Calculations on Cu3La4Sb8 (I-42m) with r²SCAN yield a ΔE_f of -0.88 eV per atom.
With HSE06, we obtain for Li2W2O7 (lithium ditungstate) (P-1) a theoretical E_g (direct) of 5.30 eV, a bandgap calculated with spin–orbit coupling (SOC) of 5.20 eV, a density of 5.98 g/cc and an energy relative to competing phases of 7 meV atom⁻¹. Experimentally, Li2W2O7 (P-1) has an optical gap of 4.03 eV (powder, absorption onset in UV-Vis diffuse reflectance) and a band gap of 4.03 eV (powder, UV-Vis diffuse reflectance).
With r2SCAN+U, we obtain for Mo2O9P2 (Pnma) an OH* binding free energy ΔG_OH of 0.66 eV, an overpotential for the oxygen evolution reaction (OER) of 1.30 V, a reaction Gibbs energy ΔG of the OH-to-O step of 0.77 eV and an unsigned offset of the step free energy ΔG(OH → O) from 1.6 eV of 0.83 eV.
With r2SCAN+rVV10, we obtain for the (010) face of In3AsSe3 (Cm) a surface energy γ of 0.55 J m⁻².
Calculations on Zr4V4Ni3Ru (Pm) with r²SCAN (remark: the magnetic order is undecided) yield a net magnetic moment μ of 0.22 μ_B/atom.
With r²SCAN, we obtain for Ru2SrP2 (I4/mmm) an average volume per atom of 18.4 Å^3/atom.
Calculations on the (201) face of C3S2 (tricarbon disulfide) (Cmce) with r2SCAN+rVV10 yield a surface energy γ of 0.11 J m⁻².
Calculations on CoAsS (cobalt arsenide sulfide) (P213) with r²SCAN yield an average volume per atom of 14.3 Å^3/atom. As measured, CoAsS (Pca21) has a volume of 14.49 Å³/atom (diffraction).